DFT (PBE) gives W₂CoB₂ (Immm) a magnetic moment of 0.0 μB/atom.

DFT (r2SCAN) predicts that SrSb (R3̄m) has a magnetic moment of 0.0 μB/atom.

DFT (PBE) gives Nb₅Au₂Si (I4/mcm) a magnetic moment of 0.0 μB/atom.

DFT (r2SCAN) predicts that defect chalcopyrite ZnGa2Se4 (I-4) has a magnetic moment of 0.0 μB/atom.

DFT (r2SCAN) gives La2CoMnO6 (Pmma) a magnetic moment of 0.6 μB/atom. As measured, La2CoMnO6 (P21/c) has a saturation moment per atom of 0.568 μB (powder, 5 K, vibrating-sample magnetometry at 5 T).

r²SCAN+rVV10 predicts that KLiPbCl₆ (P3̄1c) has a magnetic moment of 0.0 μB/atom.

r²SCAN+U predicts that CaYScO4 (P4122) has a magnetic moment of 0.0 μB/atom.

DFT (PBE) predicts that MnCrSe₂ (P3̄m1) has a magnetic moment of 0.2 μB/atom.

DFT (r2SCAN) gives RbCdZrF7 (P21/m) a magnetic moment of 0.0 μB/atom.

DFT (r2SCAN) predicts that Hf₂HgSe (P6₃/mmc) has a magnetic moment of 0.0 μB/atom.

r²SCAN+rVV10 gives LaThBi (I4/mmm) a magnetic moment of 0.0 μB/atom.

DFT (r2SCAN) gives LiBF₄ (F222) a magnetic moment of 0.0 μB/atom.